BLYP gives a (0001) film of Al (about 7 Å thick, with Ag for the outermost Al) (remark: doubtful) a density of electronic states g(E) within roughly 0.2 eV on either side of the Fermi level of 0.464 states/eV per atom. PET-OMat-S (machine-learned potential) predicts that a (010)-oriented Fe5Co surface (Cmmm, #65) (12.0 Å film) has a surface energy σ of 2.54 J m-2. DFT-r2SCAN predicts that a (11-20)-oriented Al2CS surface (R3m, #160) (3.5 Å film) (remark: doubtful: it includes the strain energy of another functional's geometry) has a surface energy σ of 0.76 J m-2. DFT (LDA) predicts that a (100)-oriented ordered Sn0.5Si0.5O2 surface (Pmn21, #31) (8.9 Å film) has a surface energy σ of 1.73 J m-2. DFT (LDA) predicts that a Cr dopant on a Mo site (site 3 of 3) in Mo3VS7Se (P3m1, #156) (11.1% Cr) has a density of electronic states g(E) within roughly 0.4 eV on either side of the Fermi level of 0.201 states/eV per atom, a spin polarisation in the vicinity of the Fermi level of -9.57 %, a total spin moment per cell of 1.767 μ_B and a maximum local spin moment of 0.674 μ_B. DFT-PBE gives PdCd3 (Pm-3m, #221) (remark: doubtful) a density of electronic states g(E) within roughly 0.2 eV on either side of the Fermi level of 0.309 states/eV per atom. SevenNet-0 (machine-learned potential) predicts that the neutral Zr self-interstitial in Zr3CN (R32, #155) (30-atom cell, from the pure elements) has an E_f of 4.40 eV. DFT-PBE gives the (11-20) surface of Al2NP (P3m1) (10.5 Å film) an E_vac − E_VBM of 5.03 eV. DFT-PBEsol gives the (010) surface of WMo (Imma) (6.7 Å film) a WF of 4.84 eV. PET-MAD-S 1.6 (machine-learned potential) predicts that β-molybdenum ditelluride (remark: doubtful: it includes the strain energy of another functional's geometry) has a heat of formation of -0.27 eV atom⁻¹. When it is measured, the formation enthalpy is -84 kJ/mol (powder, 298.15 K, quoted from O'Hare and Hope). DFT-PBE gives the (11-20) surface of AgCuZn3 (P3m1) (6.4 Å film) a WF of 4.23 eV. DFT-PBEsol predicts that the (001) surface of rock-salt YN (Fm-3m) (14.7 Å film) (remark: doubtful: it includes the strain energy of another functional's geometry) has a surface energy σ of 1.15 J m-2. DFT-PBE gives a (100)-oriented Mg6SiSnGe surface (Imm2, #44) (4.6 Å film) an E_vac − E_VBM of 3.81 eV. DFT-PBE gives ScCoTe (F-43m) an a of 6.059 Å, a mass density of 6.912 g/cm^3, a nearest-neighbor distance averaged over all atoms of 2.624 Å and a mean bond length at the Sc site for 4-fold coordination of 2.624 Å. LAK gives MnVO3 (R3c) (remark: doubtful: it includes the strain energy of another functional's geometry) a heat of formation of -2.51 eV atom⁻¹. r²SCAN+rVV10 predicts that a neutral Ge vacancy defect (site 3 of 4) in ordered Ge0.25Si0.75 (P3m1, #156) (48-atom cell, Si-rich) (remark: doubtful: it includes the strain energy of another functional's geometry) has an E_f of 3.33 eV.